| compound | space group | functional | cell volume per atom [A^3/atom] | experimental value |
|---|---|---|---|---|
| Al2MgSi3O10 | P-1, no. 2 | r2SCAN | 9.3 | - |
| ScCu2LuS4 | P3m1, no. 156 | r2SCAN | 18.7 | - |
| RbGeF3 | R3m, no. 160 | r2SCAN | 19.8 | - |
| α-AlNaO2 | R-3m, no. 166 | r2SCAN | 9.4 | - |
| Rb3Cs8O4 | P-3m1, no. 164 | r2SCAN+rVV10 | 46.7 | - |
| TaTiN2 | P6_3/mmc, no. 194 | r2SCAN | 10.1 | - |
| Zr2CN | Fd-3m, no. 227 | PBEsol | 12.3 | - |
| Pt6RhMg4As6 | Im-3m, no. 229 | r2SCAN | 16.6 | - |
| CaLiPO4 | P31c, no. 159 | r2SCAN | 11.6 | volume = 11.63 Å³/atom (diffraction) |
| tetragonal Cu2S | - | HSE06 | 15.1 | volume = 15.02 Å³/atom (diffraction) |
| Zn4CuAg3Ge2Si2Te12 | P1, no. 1 | r2SCAN | 30.6 | - |
| Pt5Se4 | P21/c | r2SCAN | 18.8 | volume = 18.35 Å³/atom (diffraction) |